KNaPdS2 (Cmc21) was studied in PBEsol, where its average volume per atom equals 21.9 Å^3/atom. Within MACE-MPA-0 (machine-learned potential), ordered ScNbFeSi1.5Ge0.5 (Cm) is found to have an average volume per atom of 15.4 Å^3/atom. Within PBEsol, LaCo2Ga5 (Immm) is found to have an average volume per atom of 16.4 Å^3/atom. Ir4Ni (R-3m) was studied in r2SCAN+rVV10, where its average volume per atom equals 13.5 Å^3/atom. Within r2SCAN, TiAuAl (P-6m2) is found to have an average volume per atom of 16.5 Å^3/atom. Within PBEsol, Mg2Pd (I4/mcm) is found to have an average volume per atom of 18.7 Å^3/atom. Within MACE-MPA-0 (machine-learned potential), ScCoGe (P-62m) is found to have an average volume per atom of 15.4 Å^3/atom. Within PET-OMat-S (machine-learned potential), IrPdSi2 (P21/m) is found to have an average volume per atom of 14.9 Å^3/atom. TiSn3S7Se (Pm) was studied in HSE06+D3, where its average volume per atom equals 22.9 Å^3/atom. cesium hexafluoroiodate(V) (CsIF6) (R-3) was studied in HSE06, where its average volume per atom equals 20.9 Å^3/atom. Within PET-OMAD-S (machine-learned potential), CdS (P42/mnm) is found to have an average volume per atom of 26.0 Å^3/atom. When CdS (F-43m) is measured, the volume is 24.81 Å³/atom (diffraction). Within PBEsol, ordered InP0.2As0.6Sb0.2 (Imm2) is found to have an average volume per atom of 28.8 Å^3/atom. Within PBEsol, Hf2Ir2CoNiGa2 (P-4m2) is found to have an average volume per atom of 14.6 Å^3/atom. Within r2SCAN, TlCdBr3 (Pnma) is found to have an average volume per atom of 30.6 Å^3/atom. Measurements on it find a volume of 29.86 Å³/atom (diffraction). Au6In3Sb2 (P21/c) was studied in r2SCAN+D3(BJ)-ATM, where its average volume per atom equals 21.8 Å^3/atom. CaYPt4Sn2 (P-6m2) was studied in PBEsol, where its average volume per atom equals 19.8 Å^3/atom. Ir4YBiO12 (C2/m) was studied in r2SCAN, where its average volume per atom equals 12.6 Å^3/atom. magnesium ditantalate (MgTa2O6) (C2/m) was studied in PBEsol, where its average volume per atom equals 12.3 Å^3/atom. In experiments on MgTa2O6 (P42/mnm), the volume is 11.38 Å³/atom (diffraction). Within MACE-MPA-0 (machine-learned potential), UNiPt4 (F-43m) is found to have an average volume per atom of 17.3 Å^3/atom. Ba2Cu3O5 (Immm) was studied in r2SCAN, where its average volume per atom equals 13.8 Å^3/atom. Cd3PbSSeTe2 (Fmmm) was studied in r2SCAN, where its average volume per atom equals 26.6 Å^3/atom. Within r2SCAN, Fe2Ir3 (R-3m) is found to have an average volume per atom of 13.5 Å^3/atom. ordered Ba2IrAl0.25Ga0.75 (R3m) was studied in PBEsol, where its average volume per atom equals 35.4 Å^3/atom. SrMo4W2S8 (P-1) was studied in MACE-MPA-0 (machine-learned potential), where its average volume per atom equals 19.2 Å^3/atom.